DFT results

| Formula | Symmetry | Method | Atomic volume [A^3/atom] | experimental value |
|---|---|---|---|---|
| ordered GeSe0.25S0.75 | No. 6 | r²SCAN+rVV10 | 23.2 | - |
| Cr4GaCuSe8 | No. 216 | r2SCAN | 20.6 | - |
| LaBa2SbO6 | No. 201 | r2SCAN | 16.2 | - |
| paracostibite CoSbS | - | r2SCAN | 16.8 | volume = 16.90 Å³/atom (diffraction) |